monoclinic Ba4Al2Ge2AsP (Pm); LDA; onset of strong absorption (10 per μm) 0.753 eV; extinction coefficient at 193 nm 1.851
triclinic AlAsSSe3 (P1), -0.8% uniaxial strain parallel to [010]; GW (G0W0 from r²SCAN); calculated band gap 2.4 eV
orthorhombic CaCoIn (Pnma), at a pressure of 1.5 GPa; r²SCAN; lattice constant a 7.152 Å; lattice constant b 4.259 Å; lattice constant c 7.961 Å; density 5.858 g/cm³; mean distance to the nearest neighbour 2.759 Å; shortest distance from Ca to its first shell of neighbours 2.991 Å
orthorhombic Sc2SbS (Pmmn); r²SCAN; density 4.617 g/cm³; mean distance to the nearest neighbour 2.720 Å; lattice constant a 3.905 Å; lattice constant b 6.530 Å; lattice constant c 6.875 Å; mean distance from the S site to its 6 nearest neighbours 2.702 Å
triclinic C10H8Br2F2Sb2Pt (P-1), under biaxial strain of -1% in the (100) plane; rVV10; energy relative to the unstrained cell 0.296 meV/atom; mean in-plane stress, positive in tension -0.343 GPa
TaFe4Au (F-43m); EAM (force field); bulk modulus 203 GPa
triclinic BaCaZnSe3 (P1), ordered, space group P1, 67% unlike pairs; MACE-MPA-0 (machine-learned potential); bulk modulus 27 GPa
LiLa2NbO6 (P21/c), +1% uniaxial strain along [001]; r²SCAN; longest distance from La to its first shell of neighbours 2.842 Å; mean transverse strain -0.326 %
rutile-type RuO2, +1% equibiaxial strain in (110), other strain components zero; AM05; density of states within about 0.2 eV of the Fermi level 0.618 states/eV per atom; energy relative to the unstrained cell 4.440 meV/atom; mean in-plane stress, positive in tension 7.314 GPa
BaLuMn2O6 (P4/mmm); HSE (remark: doubtful: it includes the strain energy of another functional's geometry); formation energy -2.4 eV/atom
SrW2Se6 (C2/m); HSE; calculated band gap 1.0 eV
monoclinic Y3Ga2SnGe (Cm); LDA; density of states within about 0.2 eV of the Fermi level 0.611 states/eV per atom
orthorhombic V2ZrPd4Ge2Si2 (Immm); r²SCAN (remark: doubtful); volume 15 Å³/atom
tetragonal Pt6AgAu (P4/mmm); r²SCAN-L; volume 16 Å³/atom
monoclinic NbWGe2Si2 (C2/m), +1.6% equibiaxial strain in (001), other strain components zero; GGA-PBEsol; calculated band gap 0.0 eV
rhombohedral CoPdGe2Si2 (R-3m); GGA-PBEsol; formation energy -0.3 eV/atom
stannite-type Cu2CdSnTe4, +1.5% uniaxial strain parallel to [100]; r²SCAN; lattice constant c 12.31 Å; density 5.936 g/cm³; mean distance to the nearest neighbour 2.648 Å; shortest distance from Te to its first shell of neighbours 2.588 Å; longest distance from Te to its first shell of neighbours 2.846 Å; mean transverse strain -0.563 % [experiment: unstrained Cu2CdSnTe4 (I-42m): a = 6.198, c = 12.256 Å (powder); unstrained Cu2CdSnTe4 (stannite, I-42m): density = 6.127 g/cm³ (300 K, X-ray)]
hexagonal ordered Zr0.5Hf0.5Ga2 (P6/mmm); GGA-PBEsol; density of states within about 0.2 eV of the Fermi level 0.189 states/eV per atom; shear modulus (Hill average) 73.44 GPa; Young's modulus (Hill average) 183.7 GPa; elastic constant C11 237.8 GPa; elastic constant C12 94.09 GPa; elastic constant C13 75.68 GPa
cubic perovskite KTaO3; GGA-PBEsol; electron effective mass 0.39 m_e [experiment: electron mass = 0.5 m_e (density-of-states, degenerate n-type, Schottky barrier tunnelling)]
orthorhombic AuCu2GaTe4 (Pmm2); r²SCAN+SOC; density of states within about 0.4 eV of the Fermi level 0.516 states/eV per atom
monoclinic AgBi2S3Cl (P21/m), under biaxial strain of -2% in the (001) plane; GGA-PBEsol; longest distance from Bi to its first shell of neighbours 3.199 Å; strain normal to the (001) plane 2.330 %
VO2(R), FM configuration; HSE; magnetic moment 0.3 μB/atom
brownmillerite-type Sr2In2O5, -1% uniaxial strain parallel to [010]; GGA-PBEsol; energy relative to the unstrained cell 0.666 meV/atom; uniaxial stress, positive in tension -1.243 GPa
orthorhombic Mn2RuPd6 (Fmmm); SevenNet-0 (machine-learned potential); volume 14 Å³/atom
orthorhombic Ag2InH5 (Cmcm); HSE; calculated band gap 0.0 eV
hexagonal ScAl3C3 (P63/mmc); r²SCAN; density 3.317 g/cm³; mean distance to the nearest neighbour 2.061 Å; lattice constant a 3.346 Å; lattice constant c 16.72 Å; mean distance from the Al site to its first shell of neighbours 2.016 Å [experiment: a = 3.355, c = 16.776 Å]
tetragonal RbCdCl2Br (P4/mmm), +1% uniaxial strain parallel to [001]; EV93; electron effective mass 0.26 m_e
cubic Mg6TiO8 (Fm-3m); B1WC; calculated band gap 5.3 eV
monoclinic Y2Ge2Te7 (C2/m); GGA-PBEsol; density of states within about 0.4 eV of the Fermi level 0.380 states/eV per atom
Mg4CuZnGa2 (R-3m); PET-OMat-S (machine-learned potential) (remark: without LO-TO splitting); highest zone-center phonon 226 cm-1
orthorhombic Pb2SnC2 (Imm2); r²SCAN+rVV10; volume 21 Å³/atom
tetragonal Pt8Ni (I4/mmm); WC; magnetic moment 0.2 μB/atom